DFT results

formula; space group; case; functional; volume [Å3/atom]; observed
tetra-auricupride (AuCu); -; under biaxial strain of -4.5% in the (100) plane; rev-vdW-DF2; 14.5; unstrained AuCu (P4/mmm): volume 14.39 Å³/atom (diffraction)
VSn2S6; R-3; -; r2SCAN+rVV10; 21.4; -
Ti2Se3; R-3m; +2% uniaxial strain parallel to [11-20]; GFN1-xTB (tight binding); 20.2; -
full-Heusler ZrCo2Ga; -; under biaxial strain of -1% in the (001) plane; PBEsol; 13.2; -
Ni3N2; R-3c; -; PBEsol; 9.1; -
AuIn3As2Se2; P-4m2; -; PBEsol; 27.7; -
Sc2SbSe; R-3m; under biaxial strain of -1.2% in the (11-20) plane; PBEsol; 21.6; -
Pd5As; C2/m; -; MACE-MPA-0 (machine-learned potential); 15.5; Pd5As (C2): volume 14.81 Å³/atom (diffraction)
Zn2SnAs3; Cm; -; MACE-MPA-0 (machine-learned potential); 25.4; -
Hf2ZrN2; R3m; under 5 GPa; PET-OMat-S (machine-learned potential); 13.8; -
Xe; R-3m; under 4 GPa; HSE06+D3; 43.0; -
Ti4AlC2Se; P-6m2; -; OFR2; 13.5; -
Mn6FeInO2; Fm-3m; -1.2% biaxial strain in the (001) plane; r²SCAN; 13.6; -
ordered Mg0.5Cd0.5S; P4/mmm; under 12 GPa; SCAN; 17.0; -
As; Pm-3m; -; r2SCAN+rVV10; 19.9; As (R-3m): volume 21.30 Å³/atom (4 K, diffraction)
InGaO3; P61; -; PBEsol; 15.8; InGaO3 (P63/mmc): volume 11.42 Å³/atom (diffraction)